Computed values

Q: What does Boltzmann equation in r²SCAN give for shandite-type SnInCo3S2 (temperature: 300)?
A: The average κL (r2SCAN, 300 K) is 5.5 W/mK, the lattice thermal conductivity along the least conductive direction at 300 K (BTE, r2SCAN) is 3.66 W/mK, the max/min LTC anisotropy at 300 K (DFT-r2SCAN + BTE) is 1.75, the mode-averaged phonon linewidth normalized by frequency at 300 K with the r2SCAN meta-GGA is 1.5 % and the fraction of the phonon thermal conductivity carried by interband tunneling at 300 K (r2SCAN BTE) is 2.69 %.

Q: What does r²SCAN+U give for orthorhombic Rh2CoO4 (space group #62)?
A: The maximum local magnetic moment is 2.36 μ_B, the magnetization is 0.00 T and the energy gain of the FM state over the most stable alternative spin configuration is -2 meV per magnetic atom.
When Rh2CoO4 (Fd-3m) is measured, the ordered moment is 3.11 μB (for Co, at 4 K, by neutron diffraction, on a powder).

Task: estimate the a model fitted to full electron-phonon transport (PBEsol, on bands fitted to HSE06's, with spin-orbit coupling) result for 2H β-GaSe (carriers: holes).
Answer: optimised power factor S²σ for hole doping (directional mean, model calibrated on full matrix elements) 7.0 μW/(cm K²)

Task: estimate the r2SCAN result for sulvanite-type VCu3Te4 (temperature: 300).
Answer: c-axis κ_lat at 300 K from first-principles Boltzmann transport (r²SCAN) 6.43 W/mK

Q: What does r2SCAN give for Ca16Si14BAsN32 (space group P2)?
A: The mean atomic volume is 12 Å³/atom.

Task: estimate the r²SCAN+D4 result for triclinic BF13SeOC2 (space group #1).
Answer: mass per unit volume 2.41 g/cm^3 and energy above the convex hull of competing phases 41 meV per atom

Task: estimate the r²SCAN+rVV10 result for In2S3 (space group R-3c).
Answer: mean atomic volume 22 Å³/atom
Experiment gives In2S3 (R-3c) a volume of 21.83 Å³/atom (diffraction).

Q: What does r²SCAN with the coupling to phonons give for tetragonal GaNbTi2H (space group #123) (spin-orbit: if heavy)?
A: The linear specific heat coefficient γel (r2SCAN, incl. any SOC correction) is 23.54 mJ/(mol K²).